First-principles data

Pd₃CuZn₂ [P4/mmm, No. 123]
functional: DFT (r2SCAN)
DOS within ~0.2 eV of EF: 0.268 states/eV per atom
direction-averaged ωp: 6.117 eV
unscreened plasma energy in the basal plane: 6.314 eV
c-axis unscreened plasma energy: 5.702 eV
directionally averaged resistivity–mean free path product: 11.61 10⁻¹⁶ Ω m²
in-plane ρλ product: 10.27 10⁻¹⁶ Ω m²

MgPd₅ [Cmmm, No. 65], -1.2% (001) biaxial strain
functional: AM05
DOS within ~0.2 eV of EF: 1.000 states/eV per atom
strain-induced change in total energy: 1.948 meV per atom
half-trace of the in-plane stress tensor (compression negative): -2.073 GPa

Mg₂Pb₂SeTe₃ [P-4m2, No. 115]
functional: PET-OMat-S (machine-learned potential)
mean atomic volume: 39.3 A^3/atom

defect stannite ZnIn₂Se₄ [I-42m, No. 121]
functional: DFT-PBEsol
lowest q = 0 optical phonon frequency ν_opt (minus sign if imaginary): 62.48 cm⁻¹
lattice thermal conductivity at 300 K, averaged over x, y and z: 4.633 W/(m K)
basal-plane (⊥ c) lattice thermal conductivity at T = 300 K: 4.609 W/(m K)
c-axis lattice thermal conductivity at 300 K: 4.682 W/(m K)
average lattice thermal conductivity of the isotopically pure crystal at 300 K: 4.711 W/(m K)

CsAu₃Te₂ [P-3m1, No. 164]
functional: DFT-PBEsol
remark: doubtful: two programs disagree under PBEsol
calculated band gap: 1.61 eV

Pb6S2Te3Se [Cm]
functional: PET-OMat-S (machine-learned potential)
bulk modulus K: 33 GPa

AuPS2 [Pm], +2% biaxial strain in the (100) plane
functional: PET-MAD-S 1.6+D3(BJ) (machine-learned potential)
lowest q = 0 optical phonon frequency ν_opt (minus sign if imaginary): 92.72 cm⁻¹

Ca₃NP [P6₃/mmc, No. 194]
functional: WC
calculated smallest direct gap: 0.687 eV

α-Zr [P6₃/mmc, No. 194]
functional: PET-MAD-S 1.6 (machine-learned potential)
mean atomic volume: 23.6 A^3/atom
expt.: volume = 23.28 Å³/atom (diffraction)

CsLiZnTe₂ [P3m1, No. 156]
functional: DFT (r2SCAN)
remark: doubtful
mean high-frequency relative permittivity: 5.506
long-wavelength refractive index n∞ averaged over polarisation directions: 2.347

Mg₆AgZn [I4/mmm, No. 139]
functional: hybrid DFT (HSE06)
calculated band gap: 0.00 eV

SrZnGeS₄ [I-4, No. 82]
functional: DFT-PBEsol
CBM effective mass: 0.57 m0